Simulation summary

NaTaO3 (R3c) by DD-r2SCANH with spin-orbit coupling → minimum direct energy gap less the fundamental gap with the dielectric-dependent hybrid DD-r²SCANH 0.00 eV
La2Ti3O9 (P-3c1) by r2SCAN meta-GGA (remark: without LO-TO splitting) → top zone-centre optical mode 861 1/cm
Zn2BaLi6 (No. 123) by DFT (PBEsol) → lowest zone-center optical phonon frequency 59 1/cm, highest Γ-point phonon frequency without LO–TO splitting 343 1/cm, vibrational frequency of barium moving in phase with its own copies 60 1/cm
beta-sodium disulfide (No. 194), temperature: 300 by self-consistent phonons (a learned potential corrected by PBEsol, on DFT's structure as the potential relaxed it when warm) → static frequency of the softest superlattice mode at 300 K from SCPH using an interatomic potential corrected to PBEsol 35 1/cm, lowest static phonon frequency among modes that double the unit cell at 300 K from SCPH using a potential corrected to PBEsol 35 1/cm, lowest static ω_opt(Γ) (SCPH, 300 K, PBEsol-corrected potential) 57 1/cm, anharmonicity measure σ^A at 300 K (SCPH, structure relaxed with a PBEsol-corrected MLIP) 0.32, volume per atom at 300 K (SCPH, PBEsol-corrected ML potential) 22.31 A^3/atom, F_vib(300 K) from SCPH with a PBEsol-corrected MLIP -21.4 meV atom⁻¹ [observed: NaS (R-3m): volume 26.23 Å³/atom (diffraction)]
Cd2MgLu (No. 225) by r2SCAN meta-GGA → theoretical electronic band gap 0.0 eV
NiCs2I4 (No. 123) by r2SCAN+rVV10 → density 4.07 g cm⁻³, energy above the convex hull of competing phases 150 meV atom⁻¹, cohesive energy per atom 2.78 eV atom⁻¹
BeNaP (No. 129) by r2SCAN meta-GGA → total magnetic moment per atom 0.0 μB per atom
Tc4LaGe2 (No. 65), element: Ge by r2SCAN, harmonic → frequency of the lowest-lying optic mode at the Brillouin-zone centre (r²SCAN, imaginary taken as negative) 102 1/cm, r2SCAN wavenumber of the highest optical mode at Γ excluding the non-analytical term 296 1/cm, softest cell-doubling zone-boundary phonon in r2SCAN (imaginary frequencies given as negative) 63 1/cm, largest-magnitude imaginary frequency in the r2SCAN phonon spectrum (shown as negative, 0 if none) 0 1/cm, r²SCAN maximum phonon frequency ω_max 299 1/cm, first moment of the normalized r2SCAN phonon density of states 180 1/cm
Mg2CaF6 (No. 162) by HSE06 hybrid DFT → theoretical electronic band gap 9.6 eV
TlI (thallium iodide) (No. 194) by r2SCAN+rVV10 → density 5.24 g cm⁻³, cohesive energy per atom 2.49 eV atom⁻¹ [observed: TlI (Cmcm): density 7.098 g/cm³ (288 K), cohesive energy 2.1 eV per atom]
Mn3As2 (No. 72) by r2SCAN+rVV10 → site magnetic moment (max.) 3.97 μB, saturation magnetization 0.00 T, magnetic energy difference ΔE = E_other − EFM (lowest-energy other order) -434 meV per magnetic atom [observed: Mn3As2 (C2/m): ordered moment 4.48 μB (for Mn, give or take 0.13, the largest of four Mn sites, at 3 K, by neutron diffraction, on a powder), saturation moment per atom 0.1938 μB (magnetometry)]
SbO2 (Pnna) by r2SCAN+rVV10 with independent particles and HSE06's gap, at 589 nm → birefringence Δn at 589 nm for a photon energy below the direct gap 0.117, refractive index n at 589 nm (below the direct band gap) 2.21
NaGa4 (I4/mmm) by r2SCAN meta-GGA → solar-weighted absorptance of a planar surface 38 %, plasmonic FOM (−Re ε/Im ε) at 300 nm 0.94, optical reflectivity at a wavelength of 300 nm 66 %, light transmittance τv of a layer of thickness 10 nm under daylight illumination 19 %, variation of reflectance R with polarisation at 300 nm 4 points, intermediate principal plasma energy normalized to the largest 1
CaAs2O6 (No. 162) by HSE06 hybrid DFT → theoretical electronic band gap 5.7 eV
InBH4 (No. 216) by r2SCAN meta-GGA → volume per atom 13 A^3/atom
ScCsTe2 (No. 166) by r2SCAN+rVV10 → volume per atom 35 A^3/atom